DFT results

We ran RPBE+D3 on trigonal selenium (remark: without LO-TO splitting) and found that its top optical phonon is 226 cm⁻¹. Measurements on it find a highest zone-centre phonon of 236 cm⁻¹ (chain-structured selenium, powder, Raman spectroscopy). When Ti2NbHfO8 in Cmmm, #65 is calculated with GGA-PBEsol, the calculated band gap is 0.00 eV. When Al4GaHgSe8 in F-43m, #216 is calculated with PET-OMat-S (machine-learned potential), the bulk modulus is 57 GPa. When Pb2Sn2CGe3 in R3m, #160 is calculated with SCAN (remark: doubtful: it includes the strain energy of another functional's geometry), the energy of formation is 0.50 eV per atom. We ran PET-OMAD-S (machine-learned potential) on thortveitite-type yttrium pyrosilicate and found that its bulk modulus is 141 GPa. In experiments on Y2Si2O7 (γ, P21/c), the bulk modulus is 112 GPa (ceramic). We ran GGA-PBEsol on IrRuSi4 in R-3m, #166 (external pressure of 2.5 GPa) and found that its density of states within about 0.2 eV of the Fermi level is 0.386 states/eV per atom. We ran r²SCAN on a sheet of MnSb2F12 (+0.75% uniaxial strain in its plane, at right angles to a shortest lattice vector) and found that its lattice constant a is 5.097 Å, its lattice constant b is 5.571 Å, its mean distance to the nearest neighbour is 1.911 Å, its height between the outermost atoms is 7.370 Å, its shortest distance from Mn to its first shell of neighbours is 2.112 Å and its longest distance from Mn to its first shell of neighbours is 2.120 Å. When ordered In0.5Ga0.5As0.5Sb0.5 in Cm, #8 (biaxially strained by +3% in the (010) plane) is calculated with GGA-PBE, the volume is 31.1 Å³ per atom.